| compound | space group | system | expt. | functional | remark | result |
|---|---|---|---|---|---|---|
| HfWO5 | Pm | - | - | DFT (PBEsol) | - | E_f -2.70 eV/atom |
| 1T-nickel ditelluride | P-3m1, #164 | +2% biaxial strain parallel to (0001) | unstrained NiTe2 (P-3m1): volume 22.94 Å³/atom (diffraction) | r2SCAN+rVV10 | - | V/N 23.1 A^3/atom |
| MgSc2C2 | P-6m2, #187 | +1% equibiaxial strain in (0001), other strain components zero | - | HSE06 hybrid DFT | - | computed band gap 0.71 eV |
| InAlNSb | P3m1, #156 | - | - | DFT-LDA | without LO-TO splitting | highest-frequency Γ mode without LO–TO splitting 668 1/cm |
| CdZnSe2 | Cm, #8 | - | - | PET-OMat-S (machine-learned potential) | - | V/N 26.7 A^3/atom |
| La3Ru8B6 | Fmmm, #69 | - | - | r2SCAN meta-GGA | - | V/N 14.0 A^3/atom |
| elemental silicon | I-43m, #217 | - | Si (Fd-3m): volume 20.02 Å³/atom (diffraction) | EDIP (force field) | - | V/N 22.8 A^3/atom |
| TiMoRu2Si2 | Pmc21, #26 | lattice parameters set to TiMoCo2Si2 values | - | DFT-LDA | - | D(E) averaged from about 0.4 eV below to about 0.4 eV above EF 0.706 states/eV per atom |
| IrCu4Al7 | Pmmm, #47 | - | - | DFT (PBE) | - | V/N 16.2 A^3/atom |
| AgAsS2 | R-3m | - | AgAsS2 (R-3): volume 21.44 Å³/atom (diffraction) | MACE-MPA-0 (machine-learned potential) | - | V/N 19.3 A^3/atom |
| NaLiTa2O4 | P-3m1, #164 | - | - | DFT (PBE) | - | Debye temperature (elastic) 510.8 K |
| TaNbN2 | Imm2, #44 | - | - | vdW-DF-cx | - | E_f -1.40 eV/atom |
| niobium monophosphide | P-6m2, #187 | - | - | DFT (PBEsol) | - | second-order elastic constant C33 414.1 GPa; second-order elastic constant C44 199.7 GPa |
| PtHgO2 | P21/c, #14 | +2% [010] uniaxial strain, lateral dimensions fixed | - | SevenNet-0 (machine-learned potential) | doubtful: it relaxed to a cell whose proportions differ from the given one's by over 8% | energy difference ΔE with respect to the unstrained lattice 1.568 meV/atom; axial stress under uniaxial loading (tensile positive) 1.620 GPa |
| K2InAs | P63/mmc, #194 | - | - | PET-MAD-S 1.6 (machine-learned potential) | - | V/N 32.1 A^3/atom |
| PbSiGe2 | P3m1, #156 | +2% biaxial strain parallel to (0001) | - | DFT (PBEsol) | - | computed band gap 0.00 eV |
| VSe | Cmcm | - | - | PBE+U | - | largest single-site spin moment (m_max) 2.600 μ_B |
| Mg2SnO4 | Pbam | - | - | DFT (PBE) | - | V/N 11.5 A^3/atom |
| WMoTe4 | P-6m2, #187 | +1% biaxial strain parallel to (0001) | - | rev-vdW-DF2 | - | lattice strain Δd/d0 of the (0001) planes -0.536 % |
| Al4PAs2Sb | Cm, #8 | - | - | GFN1-xTB (tight binding) | without LO-TO splitting | highest-frequency Γ mode without LO–TO splitting 424 1/cm |
| YCuTe2 | P3m1, #156 | +1.2% biaxial strain parallel to (10-10) | - | DFT-LDA | - | energy difference ΔE with respect to the unstrained lattice 2.421 meV/atom; avg. in-plane stress (+ = tension) 1.211 GPa |
| CuAu-ordered GaAlN2 | P-4m2, #115 | - | - | WC | - | computed smallest direct gap 2.591 eV |
| boron orthophosphate | P1, #1 | -1% biaxial strain parallel to (001) | - | DFT (PBEsol) | - | hole effective mass (harmonic mean over directions) 4.481 m_0; energy difference ΔE with respect to the unstrained lattice 1.064 meV/atom; avg. in-plane stress (+ = tension) -1.554 GPa |
| HfSnSe4 | P-3m1, #164 | - | - | PBE+D3(BJ) | - | E_f -0.85 eV/atom |
| TiCo | Pm-3m | on the lattice of TiOs | - | DFT (PBEsol) | - | average nearest-neighbor distance 2.651 angstrom; average Co-site bond length (8 nearest neighbors) 2.651 angstrom |
| CsLaAl2As2 | Pm | - | - | DFT (PBE) | - | E_f -0.50 eV/atom |
| In5GaP6 | P3m1 | - | - | PBE+D4 | doubtful: it includes the strain energy of another functional's geometry | E_f -0.22 eV/atom |
| ZrSn3S8 | R-3m, #166 | - | - | DFT (PBE) | - | E_f -0.61 eV/atom |
| aluminum orthotantalate | P-421m, #113 | - | - | SevenNet-0 (machine-learned potential) | - | E_f -2.86 eV/atom |
| MnLa2Se2Te2 | - | two-dimensional (2D) nanosheet | - | DFT-LDA | - | hole effective mass (harmonic mean over directions) 0.434 m_0; largest single-site spin moment (m_max) 4.368 μ_B |
| W3MoGeSi7 | Pm, #6 | -3% biaxial strain parallel to (010) | - | LDA (VWN) | - | D(E) averaged from about 0.4 eV below to about 0.4 eV above EF 0.120 states/eV per atom |
| CaGeMoO6 | P312, #149 | - | - | r2SCAN meta-GGA | doubtful | hole effective mass (harmonic mean over directions) 2.519 m_0 |